## ordered Cd0.5Hg0.5Cl2 (space group P-4m2)
HSE06@PBE results
calculated energy band gap: 3.20 eV

## WNbO4 (space group P-42_1m)
CHGNet 0.3.0 (machine-learned potential) results
remark: doubtful: it relaxed to a cell whose proportions differ from the given one's by over 8%
lowest Γ-point phonon frequency excluding acoustic modes (imaginary reported as negative): 69.39 cm⁻¹

## LuMn3Ni4O12 (space group Im-3)
PBE+U results
V/N: 9.9 Å^3/atom

## rock-salt silver monochloride (space group Fm-3m), under biaxial strain of -1.5% in the (110) plane
DFT (PBEsol) results
remark: without LO-TO splitting
highest phonon wavenumber at q = 0 (without LO–TO splitting): 138 cm⁻¹
measured: unstrained AgCl (Fm-3m): highest zone-centre phonon 105 cm⁻¹ (290 K, far-infrared reflection)

## PAsO4 (space group Pnma)
MACE-MPA-0+D3(BJ) (machine-learned potential) results
remark: without LO-TO splitting
highest phonon wavenumber at q = 0 (without LO–TO splitting): 1124 cm⁻¹

## LiAu2H6 (space group P321)
DFT (PBEsol) results
formation enthalpy: 0.05 eV atom⁻¹

## ordered Hf0.25Zr0.75Si (space group Pmmm), lattice parameters set to HfTi3Si4 values
DFT (PBEsol) results
mean distance to the closest neighbouring atom: 2.638 Å
avg. NN distance at the Zr site (12 neighbors): 2.772 Å

## tetragonal platinous sulfide
MACE-MPA-0 (machine-learned potential) results
remark: without LO-TO splitting
highest phonon wavenumber at q = 0 (without LO–TO splitting): 393 cm⁻¹

## Ta2NbC3 (space group Immm), [100], [010] shear strain component = +5.4%
DFT (PBE) results
near-Fermi-level density of states (DOS, window half-width ≈ 0.2 eV): 0.322 states/eV per atom
energy relative to the unstrained structure: 17.45 meV/atom
σ_shear: 9.307 GPa

## LaTaN2O (space group Fmmm)
DFT (PBEsol) results
hole effective mass (harmonic mean over directions): 0.295 m_e

## SnWS2Se2 (space group P3m1)
PBE+D3(BJ) results
formation enthalpy: -0.35 eV atom⁻¹

## ordered Si0.5Ge2.5N4 (space group Pm)
SevenNet-0 (machine-learned potential) results
V/N: 12.3 Å^3/atom

## SnTe2 (space group P63mc)
DFT (r2SCAN) results
remark: doubtful
near-Fermi-level density of states (DOS, window half-width ≈ 0.2 eV): 0.320 states/eV per atom

## InBSb2 (space group P-4m2), under biaxial strain of +1% in the (001) plane
PET-OMAD-S (machine-learned potential) results
energy relative to the unstrained structure: 1.441 meV/atom
average in-plane stress (tensile positive): 0.893 GPa

## RuCoSn8 (space group I-4c2)
rev-vdW-DF2 results
near-Fermi-level density of states (DOS, window half-width ≈ 0.4 eV): 0.449 states/eV per atom

## CdGeCO (space group P3m1)
DFT (PBEsol) results
lowest Γ-point phonon frequency excluding acoustic modes (imaginary reported as negative): -148.8 cm⁻¹